Simulation summary

We ran PET-MAD-S 1.6 (machine-learned potential) on tetragonal WO2Br2 (space group #123) and found that its cell volume per atom is 25.2 Å³ per atom. We ran r2SCAN meta-GGA on monoclinic MoPO5 (space group #15) (at 8 GPa) and found that its cell volume per atom is 11.1 Å³ per atom. When MoPO5 (Cc) at ambient pressure is measured, the volume is 12.23 Å³/atom (300 K, diffraction). When tetragonal intermetallic Mn3Pd4In (space group #139) (at 8 GPa) is calculated with PET-OMat-S (machine-learned potential) (remark: not the ground state), the cell volume per atom is 14.9 Å³ per atom. We ran MACE-MPA-0 (machine-learned potential) on Mn2Au3 (space group I4/mmm) (+3% biaxial strain in the (001) plane) and found that its cell volume per atom is 17.5 Å³ per atom. When rhombohedral CaIn2GeCl6 (space group #146) is calculated with HSE06 hybrid DFT, the cell volume per atom is 29.9 Å³ per atom. We ran GGA-PBEsol on orthorhombic Hf2ZrPd4Ge2Si2 (space group #71) and found that its cell volume per atom is 16.1 Å³ per atom. We ran r2SCAN meta-GGA on orthorhombic intermetallic Ti5Cu6Al (space group #71) (+0.8% biaxial strain in the (010) plane) and found that its cell volume per atom is 14.1 Å³ per atom. We ran GGA-PBEsol on CuIrNiAl (space group Pmmm) and found that its cell volume per atom is 12.2 Å³ per atom. When orthorhombic intermetallic Fe3Co3PdNi5 (space group #25) is calculated with GGA-PBEsol, the cell volume per atom is 11.1 Å³ per atom. We ran PET-OMat-S (machine-learned potential) on tetragonal intermetallic Ta3MnFe2 (space group #123) and found that its cell volume per atom is 14.3 Å³ per atom. When RbCdInI4Br2 (space group C2) (+0.75% biaxial strain in the (001) plane) is calculated with vdW-DF2 (remark: doubtful: it relaxed to a cell whose proportions differ from the given one's by over 8%), the cell volume per atom is 44.9 Å³ per atom. When orthorhombic PbSnTeSe (space group #25) (-1% uniaxial strain along [100]) is calculated with HSE06 hybrid DFT, the cell volume per atom is 31.4 Å³ per atom. We ran GGA-PBEsol on ZrIr2Co (space group P4/mmm) (-1.2% biaxial strain in the (100) plane) and found that its cell volume per atom is 14.2 Å³ per atom. When Mn2Co3Au3 (space group Pmmm) is calculated with r2SCAN meta-GGA, the cell volume per atom is 14.4 Å³ per atom. When L12 Pt3In (space group #221) is calculated with GGA-PBEsol, the cell volume per atom is 15.9 Å³ per atom. Measurements on it find a volume of 15.86 Å³/atom (diffraction). When orthorhombic intermetallic WNiGa (space group #65) is calculated with r2SCAN meta-GGA, the cell volume per atom is 13.5 Å³ per atom. When Ba2CaNbSe6 (space group C2/m) is calculated with GGA-PBEsol, the cell volume per atom is 27.9 Å³ per atom. We ran PET-OMat-S (machine-learned potential) on monoclinic intermetallic Fe2Ru2Pt4Ni5 (space group #8) and found that its cell volume per atom is 13.1 Å³ per atom. When orthorhombic InGa3P2Sb2 (space group #35) (-3% uniaxial strain along [100]) is calculated with GGA-PBEsol, the cell volume per atom is 25.1 Å³ per atom. When wurtzite-stannite Cu2CdSiS4 (at 2.5 GPa) is calculated with r2SCAN meta-GGA, the cell volume per atom is 18.6 Å³ per atom. Measurements on Cu2CdSiS4 (Pmn21) at ambient pressure find a volume of 19.24 Å³/atom (diffraction). We ran r2SCAN meta-GGA on monoclinic intermetallic Pt10FeNi (space group #10) (remark: not the ground state) and found that its cell volume per atom is 15.1 Å³ per atom. We ran GGA-PBEsol on YPo (space group Fm-3m) and found that its cell volume per atom is 30.5 Å³ per atom. In experiments on YPo (Fm-3m), the volume is 30.53 Å³/atom (diffraction). We ran SevenNet-0+D3(BJ) (machine-learned potential) on monoclinic GeH2Br2 (space group #15) and found that its cell volume per atom is 24.0 Å³ per atom. When tetragonal BaSrCa2Bi2O (space group #107) is calculated with GGA-PBEsol, the cell volume per atom is 29.3 Å³ per atom.